Computed values

According to DFT-PBEsol, LiBiH6 (R-3) has a bulk modulus of 20 GPa.
According to PET-OMAD-S (machine-learned potential), ordered Zr₂In₀.₅Al₀.₅N (P6̄m2) (remark: without LO-TO splitting) has a highest zone-center phonon of 532 cm-1.
According to DFT-PBEsol, HgPbO₃ (R32) (+2% biaxial strain in the (0001) plane) (remark: doubtful) has a density of states within about 0.2 eV of the Fermi level of 0.166 states/eV per atom.
According to DFT-PBEsol, ErCuSn (F4̄3m) has a formation energy of -0.57 eV/atom.
According to DFT-PBE, RuCoNi₂Si₈ (Cmmm) (at 4 GPa) has a lattice constant a of 7.707 Å, a lattice constant b of 10.88 Å, a lattice constant c of 3.809 Å, a density of 5.218 g/cm³, a mean distance to the nearest neighbour of 2.321 Å and a shortest distance from Si to its first shell of neighbours of 2.306 Å.
At the PBE+D3(BJ) level, Nb3WS8 (Imm2) shows a calculated band gap of 0.00 eV.
At the EAM (force field) level, FeCoPt (Imm2) (-1% uniaxial strain along [010]) shows a volume of 12.1 Å³/atom.
According to DFT-PBE, SnSi₂O₆ (C2) (-1.5% uniaxial strain along [100]) has a lattice constant a of 9.223 Å, a lattice constant b of 4.975 Å, a lattice constant c of 5.795 Å, a density of 3.384 g/cm³, a mean distance to the nearest neighbour of 1.669 Å and a shortest distance from Sn to its first shell of neighbours of 1.952 Å.
At the PET-MAD-S 1.6 (machine-learned potential) level, SnPb₂S₃ (Immm) (+4.5% biaxial strain in the (001) plane) (remark: without LO-TO splitting) shows a highest zone-center phonon of 205 cm-1.
At the DFT-PBE level, GaAl6Sb7 (I-4m2) (+0.5% biaxial strain in the (001) plane) shows an electron effective mass of 0.16 m_e.
According to DFT-PBEsol, ordered In₀.₂₅Ga₀.₇₅As (Cm) (Cm order with 46% unlike pairs) has an energy relative to the Cm order with 42% unlike pairs of -3.287 meV/atom.
At the DFT-r2SCAN level, ordered Mg₀.₅Zn₀.₅O (P3m1) shows a mean electronic relative permittivity of 3.470 and a long-wavelength refractive index (mean over directions) of 1.863.
At the DFT (LDA) level, ε-InSe (P-6m2) shows a volume of 28.2 Å³/atom.
According to DFT (LDA), GaAl₂P₃ (P3m1) (-1.5% biaxial strain in the (11-20) plane, other dimensions held) has a hole mass (harmonic mean over directions) of 0.286 m_e.
According to MACE-MPA-0 (machine-learned potential), Ni₂Cu₃Al₃ (P6̄m2) has a volume of 13.2 Å³/atom.
According to DFT-PBE, an isolated sheet of ordered PbSi₂As₁.₅P₁.₅ has a formation energy of 0.10 eV/atom.
At the GFN1-xTB (tight binding) level, ordered In₀.₅Al₀.₅P (P4̄m2) shows a volume of 23.8 Å³/atom.
At the HSE06@PBE level, schuetteite (Hg₃SO₆) (P3₁21) shows a calculated band gap of 2.04 eV.
According to r2SCAN+D3(BJ), Cd₆Se₅Te (R3) (+1% uniaxial strain along [0001]) has an electron effective mass of 0.10 m_e.
At the DFT-PBEsol level, B2 IrAl (Pm-3m) (remark: doubtful) shows a density of states within about 0.2 eV of the Fermi level of 0.267 states/eV per atom.
According to MACE-MPA-0+D3(BJ) (machine-learned potential), LaYSc₂O₆ (P3̄m1) has a formation energy of -3.72 eV/atom.
According to SevenNet-0+D3(BJ) (machine-learned potential), ordered Hf₀.₅Zr₀.₅Cl₄ (P2) (remark: without LO-TO splitting) has a highest zone-center phonon of 360 cm-1.
At the PBEsol+D3(BJ)+U level, ZnCdTe2 (P-4m2) (+3.6% biaxial strain in the (001) plane) shows a volume of 30.3 Å³/atom.
According to PBE0, WMoS4 (P-6m2) (+3% biaxial strain in the (0001) plane, other dimensions held) has a calculated band gap of 1.54 eV. When unstrained WMoS4 (alloy, P63/mmc) is measured, the band gap is 1.4 eV (photoluminescence at ambient conditions).
At the DFT-PBEsol level, CrWN₂ (P3̄m1) (+2% uniaxial strain along [0001]) (remark: doubtful) shows a mean transverse strain of -0.496 %.
According to RPBE, Y2S2Se (P-3m1) has a hole mass (harmonic mean over directions) of 1.367 m_e.
At the GW (G0W0 from PBE) level, vacancy-ordered double perovskite Rb2SnCl6 (Fm-3m) (+3% uniaxial strain along [110]) shows a calculated smallest direct gap of 5.030 eV. In the lab, unstrained Rb2SnCl6 (Fm-3m) shows an optical gap of 4.42 eV (powder, diffuse reflectance).
According to r2SCANh, rutile titanium(IV) oxide (-0.8% uniaxial strain along [001]) has a calculated band gap of 3.04 eV. As measured, unstrained TiO2 (rutile, P42/mnm) has a band gap of 3.0 eV.
At the PET-OMat-S (machine-learned potential) level, tantalum monoarsenide (I4₁md) (+1.5% biaxial strain in the (110) plane) shows a lowest optical phonon at the zone centre (negative if imaginary) of 118.0 cm⁻¹.
At the rev-vdW-DF2 level, WTiP₂Cl₂ (P6̄m2) shows a volume of 17.3 Å³/atom.
At the MACE-MPA-0 (machine-learned potential) level, NiCuAl6 (P-6m2) (at 6 GPa) shows a volume of 14.2 Å³/atom.
According to SevenNet-0+D3(BJ) (machine-learned potential), diantimony tritelluride (R3̄m) (+2% biaxial strain in the (0001) plane) has a volume of 31.7 Å³/atom. In experiments on unstrained Sb2Te3 (R-3m), the volume is 31.97 Å³/atom (302 K, diffraction).